Ga8As7N (P3m1, trigonal)
functional: HSE
remark: doubtful: it includes the strain energy of another functional's geometry
energy of mixing ΔE_mix (reference states: GaN and GaAs, both in space group P63mc): 103.5 meV per atom

Al2In3P3As2 (Imm2, orthorhombic), +2% biaxial strain in the (001) plane, other dimensions held
functional: HSE
lowest zone-center optical phonon frequency (negative if imaginary): 52.05 cm-1

Au3Na2KSb2 (R-3m, rhombohedral)
functional: HSE
volume: 27.1 Å3/atom

ZnMg2Ba (R3m, rhombohedral)
functional: r²SCAN
volume: 31.4 Å3/atom

Mo4NbW (P-3m1, trigonal)
functional: HSE
remark: without LO-TO splitting
highest-frequency Γ mode without LO–TO splitting: 258 cm-1

L10 MnPd (P4/mmm), -1.5% uniaxial strain along [110]
functional: PET-OMat-S (machine-learned potential)
remark: doubtful: it relaxed to a cell whose proportions differ from the given one's by over 8%
volume: 15.2 Å3/atom
lab value: unstrained MnPd (P4/mmm): volume 14.84 Å³/atom (diffraction)

In6N2P2SbAs (P1, triclinic)
functional: r²SCAN
volume: 23.5 Å3/atom

AlGaBeSe4 (I-4, tetragonal)
functional: GGA-PBEsol
ΔHf: -0.73 eV per atom

PdAs2 (Pa-3)
functional: HSE
computed bandgap energy: 0.00 eV

GaAlNP (P3m1)
functional: HSE
G_VRH: 67.50 GPa
VRH Young's modulus: 170.7 GPa
single-crystal elastic constant C11: 205.5 GPa
single-crystal elastic constant C12: 69.87 GPa
single-crystal elastic constant C13: 69.45 GPa
single-crystal elastic constant C33: 265.6 GPa

NaK3C4N4 (Fmm2, orthorhombic)
functional: r²SCAN
average distance from K to its 8 nearest neighbors: 3.049 Å

AlGa2NP2 (P3m1, trigonal), +1% biaxial strain in the (0001) plane
functional: TM
remark: doubtful: the cell isn't fully relaxed
volume: 17.3 Å3/atom

ordered Mg0.5Cd0.5S (I-42d, tetragonal)
functional: GGA-PBEsol
ΔHf: -1.02 eV per atom

Cu3Ba2O5 (Cmmm, orthorhombic)
functional: HISS
computed bandgap energy: 0.00 eV

V10ScZr (C2/m, monoclinic)
functional: optB88-vdW
remark: doubtful: it includes the strain energy of another functional's geometry
ΔHf: 0.14 eV per atom

D019 Co3W, +1.5% biaxial strain in the (10-10) plane
functional: r²SCAN+rVV10
magnetic moment per atom: 0.47 μB/atom